Q: What does PBEsol give for γ′-TaCo3(311) (6.5 Å film)?
A: The work function Φ is 4.45 eV.

Task: estimate the PBEsol result for Sc3NiC4(100) (No. 71) (3.4 Å film).
Answer: work function Φ 3.13 eV

Q: What does PBEsol give for a (10-11) film of AgCu2Sn4 (about 7 Å thick (on the ordered crystal's own axes), with Bi for the outermost Sn)?
A: The work function Φ is 4.18 eV.

Task: estimate the r²SCAN+rVV10 result for ZnBi2O4(010) (No. 12) (8.5 Å film).
Answer: E_surf 0.86 J/m^2

Task: estimate the rMS-RPBEl result for a phosphorus-on-oxygen substitution (P_O) (site 3 of 3) in InMoO4F (No. 12) (1 in 16).
Answer: theoretical maximum gap around the Fermi energy 1.434 eV and theoretical electronic gap between occupied and empty levels 1.434 eV

Task: estimate the TM result for SrCa2Au(010) (No. 62) (14.9 Å film).
Answer: work function Φ 2.77 eV

Q: What does PBEsol give for the neutral nitrogen vacancy (V_N) (site 1 of 6) in Sc3In2GaN6 (No. 38) (24-atom cell, from the pure elements)?
A: The formation enthalpy is 2.37 eV.

Q: What does r²SCAN+rVV10 give for Al substituting for P in Ag3PS4 (Pmn21) (1 in 4)?
A: The theoretical maximum gap around the Fermi energy is 1.567 eV and the theoretical electronic gap between occupied and empty levels is 0.000 eV.
When undoped Ag3PS4 (Pmn21) is measured, the band gap is 2.43 eV (powder, diffuse reflectance).

Q: What does PBEsol give for a neutral H interstitial in TaCo6Al (P-6m2) (24-atom cell, from the pure elements)?
A: The formation enthalpy is -0.40 eV.

Q: What does HSE06 give for a neutral interstitial nitrogen atom (N_i) in Pd5CdP (No. 123) (28-atom cell)?
A: The DOS within ~0.4 eV of EF is 0.243 states/eV per atom.

Task: estimate the PBEsol result for W2GeSi3(010) (No. 71) (7.9 Å film).
Answer: DOS within ~0.2 eV of EF 0.595 states/eV per atom

Task: estimate the PBEsol result for the neutral sulfur vacancy (V_S) in Al2S2Se (No. 109) (40-atom cell, from the pure elements).
Answer: formation enthalpy 3.40 eV

Task: estimate the PBEsol result for Sc4FeZn3(110) (No. 123) (9.1 Å film).
Answer: E_surf 1.54 J/m^2

Task: estimate the SevenNet-0 (machine-learned potential) result for NbRu3(100) (No. 139) (5.8 Å film).
Answer: E_surf 2.53 J/m^2

Q: What does SCAN+rVV10 give for Pd16Al15Ir (No. 146)?
A: The DOS within ~0.4 eV of EF is 0.358 states/eV per atom.

Task: estimate the PBEsol result for MgAl2GeO6(110) (No. 15) (12.5 Å film).
Answer: IP 6.44 eV

Q: What does HISS give for CoPdNi2(100) (No. 119) (3.6 Å film)?
A: The work function Φ is 4.56 eV.

Q: What does BLYP give for a tungsten-on-aluminum substitution (W_Al) (site 1 of 4) in kyanite (Al2SiO5) (1 in 8) (remark: doubtful: it includes the strain energy of another functional's geometry)?
A: The substitution energy E_sub is 6.56 eV.

Task: estimate the PBEsol result for CsBrF (No. 139).
Answer: G_VRH 7.85 GPa, Young's modulus (Voigt–Reuss–Hill average) 20.79 GPa, elastic constant C11 25.50 GPa, elastic constant C12 13.47 GPa, elastic constant C13 13.11 GPa and elastic constant C33 57.08 GPa

Task: estimate the r²SCAN result for the neutral lutetium vacancy (V_Lu) (site 1 of 3) in Lu5Sn3O (No. 69) (36-atom cell).
Answer: mean radial displacement of the defect's first coordination shell (positive outward) -0.044 Å and displacement d_max of the most displaced host atom 0.132 Å

Q: What does HSE06 give for a cadmium-on-manganese substitution (Cd_Mn) in YMn2O6 (No. 162) (1 in 6)?
A: The M_tot per cell is 10 Bohr magnetons and the largest local magnetic moment (spin contribution) is 2.672 Bohr magnetons.

Q: What does r²SCAN give for Rh3Co7 (No. 187)?
A: The DOS within ~0.4 eV of EF is 0.844 states/eV per atom, the electron spin polarization in an energy window around EF is -52.20 % and the largest local magnetic moment (spin contribution) is 2.035 Bohr magnetons.

Q: What does MACE-MPA-0+D3(BJ) (machine-learned potential) give for neutral antisite arsenic on the gallium sublattice (As_Ga) (site 7 of 7) in Ga7P4As3 (No. 8) (42-atom cell, from the pure elements)?
A: The formation enthalpy is 1.70 eV.

Q: What does LDA give for Hf3TaS2Te3Se3 (No. 6) (remark: doubtful: it includes the strain energy of another functional's geometry)?
A: The E_mix (ref. Hf3TaS2Se6 and Hf3TaS2Te6, both P2/m) is 8.402 meV per atom.

Q: What does PBEsol give for the neutral aluminum vacancy (V_Al) (site 1 of 3) in In2GaAl3As6 (No. 156) (36-atom cell, from the pure elements) (remark: doubtful)?
A: The formation enthalpy is 2.73 eV.

Task: estimate the PBEsol result for the neutral scandium vacancy (V_Sc) in ScGa2AlN4 (No. 115) (32-atom cell).
Answer: theoretical maximum gap around the Fermi energy 1.488 eV and theoretical electronic gap between occupied and empty levels 0.000 eV

Q: What does HSE06 give for YFe2BSi(100) (No. 107) (7.4 Å film)?
A: The theoretical band gap is 0.00 eV.

Task: estimate the r²SCAN result for PdNi2(10-11) (No. 164) (8.8 Å film).
Answer: magnetization M 0.65 μ_B/atom

Q: What does HSE06 give for NbRu2In (No. 225)?
A: The theoretical band gap is 0.23 eV.

Q: What does HSE06 give for Ca2PbSnO6(010) (No. 14) (8.7 Å film)?
A: The avg. NN distance rNN is 2.077 Å, the vertical distance between the film's topmost and bottommost nuclei is 7.732 Å and the shortest interatomic distance is 1.945 Å.

Task: estimate the r²SCAN result for a manganese-on-vanadium substitution (Mn_V) in A15 V3Co (1 in 24) (remark: doubtful).
Answer: a 4.614 Å, average distance from the dopant site to its 14 nearest neighbors 2.677 Å and volumetric strain based on volume per atom -0.103 %

Q: What does HSE06 give for Pt10In5Ga (No. 10)?
A: The theoretical band gap is 0.00 eV.